Calculated properties

| crystal | symmetry | case | functional | remark | result | measured |
|---|---|---|---|---|---|---|
| RhPdNi2Sn2 | P4mm | - | DFT (r2SCAN) | - | mean atomic volume 15.6 Å³/atom | - |
| TaW2N3 | R32 | - | PET-MAD-S 1.6 (machine-learned potential) | - | shear modulus (VRH average) 148.1 GPa; E_VRH 383.6 GPa; elastic stiffness coefficient c11 509.5 GPa; elastic stiffness coefficient c12 194.6 GPa; elastic stiffness coefficient c13 203.3 GPa; elastic stiffness coefficient c33 589.7 GPa | - |
| Fe3PbTe2 | P63/mmc | - | rVV10 | - | net magnetization 1.14 μB per atom | - |
| YbMnSb2 | P4/nmm | 90° spiral magnetic order | DFT-PBEsol | - | average nearest-neighbor distance 2.859 Å | - |
| Mg3TeSe2 | Immm | ε_biax = -1% in the (010) plane | hybrid DFT (HSE06) | - | d_max from Se to its first coordination shell 2.841 Å; lattice strain perpendicular to the (010) planes 0.609 % | - |
| MgGeO3 | Pnma | keeping the MgSiO3 lattice | HSE06+BSE | - | n(589 nm) with excitonic effects 1.873 | unstrained MgGeO3 (phase not stated): refractive index = 1.741 (at 589 nm, least principal value) |
| ZrNb3Se8 | R-3m | ε_biax = -2.4% in the (0001) plane | hybrid DFT (HSE06) | - | DOS within ~0.4 eV of E_F 0.345 states/eV per atom | - |
| Ag2CO3 | P21/m | +0.75% uniaxial strain along [100] | BEEF-vdW | - | mean atomic volume 14.1 Å³/atom | unstrained Ag2CO3 (P21/m): volume = 12.57 Å³/atom (diffraction) |
| Ba2OsBiO6 | R-3 | - | hybrid DFT (HSE06) | - | calculated bandgap energy 2.10 eV | - |
| Cr3FeCo4 | I4/mmm | - | DFT (r2SCAN) | doubtful: the cell isn't fully relaxed | net magnetization 0.53 μB per atom | - |
| WPt2S3Se3 | Cm | - | DFT (LDA) | - | calculated bandgap energy 0.00 eV | - |
| SrLaZn2Si2 | Pmma | - | PET-OMat-S (machine-learned potential) | - | ΔE relative to the P-3m1 configuration 21.28 meV atom⁻¹ | - |
| C3H9ClSi | P21/m | under 2 GPa | rVV10 | - | hole effective mass m_h* harmonically averaged over directions 1.540 m₀ | - |
| KNaNb2O6 | Cm | - | MACE-MPA-0 (machine-learned potential) | doubtful | mean atomic volume 13.5 Å³/atom | - |
| PtF2 | P42/mnm | on the lattice of NiF2 | LAK | doubtful: a missing or small moment may come from starting with too little spin, or none | DOS within ~0.2 eV of E_F 0.594 states/eV per atom | - |
| Mg2TiO4 | Imma | - | DFT (LDA) | - | calculated bandgap energy 3.54 eV | - |